vdW-DF3-opt2 run on CuFeSe₂ in P4̄2m (remark: in its own antiferromagnetic order) finished: net magnetization = 0.00 μB/atom
PBE+D3 run on skutterudite EuRu₄Sb₁₂ finished: volume per atom = 23.5 Å³ per atom
PBE+D3 run on alpha-Li₃BO₃ finished: heat of formation = -2.34 eV/atom
OFR2 run on alpha-Zn3P2 in P42/nmc finished: heat of formation = -0.22 eV/atom [measured: formation enthalpy -165.3 kJ/mol (298 K)]
HSE06+D3 run on CaNb2O6 in Pbcn (remark: of the electrons alone, at long wavelengths) finished: real part of the refractive index = 2.03, refractive index anisotropy (Δn) = 0.0944 [measured: refractive index 2.08 (fersmite, at 589 nm, middle principal value, natural mineral, about 6 wt% rare-earth oxides and 2 wt% TiO2)]
revPBE run on L12 Ni₃Al finished: length of lattice vector a = 3.589 angstrom [measured: a = 3.57 Å (L1_2 (γ'), 298 K, stoichiometric)]
HSEsol run on nickelphosphide (Ni₃P) finished: net magnetization = 0.20 μB/atom
GGA-PBE run on CsInTe₂ in C2/c finished: calculated Eg (direct) = 1.34 eV
GGA-PBEsol run on In₄Te₃ in Pnnm finished: calculated bandgap energy = 0.06 eV [measured: band gap 0.48 eV (In4Se3 type, orthorhombic, direct)]
LAK run on cubic SrF2 in Fm-3m finished: length of lattice vector a = 5.814 angstrom [measured: a = 5.8 Å (300 K)]
r2SCAN+D4, with HSE06's ε∞ run on Ca₄GdO(BO₃)₃ in Cm finished: static relative permittivity = 10.2 [measured: static permittivity 9.4 (along a, capacitance at 100 kHz)]
HSE run on CaC2-type LuC₂ finished: heat of formation = -0.16 eV/atom [measured: formation enthalpy -117 kJ/mol (298 K)]
HSEsol run on AlAs finished: heat of formation = -0.61 eV/atom [measured: formation enthalpy -27.8 kcal/mol (298 K)]
r²SCAN run on SnGeS3 in P21/c finished: heat of formation = -0.45 eV/atom
revPBE+D3 run on K₃B₆O₁₀Br in R3m finished: heat of formation = -2.31 eV/atom
r2SCANh run on Zr2Co in I4/mcm (remark: in its own antiferromagnetic order) finished: net magnetization = 0.00 μB/atom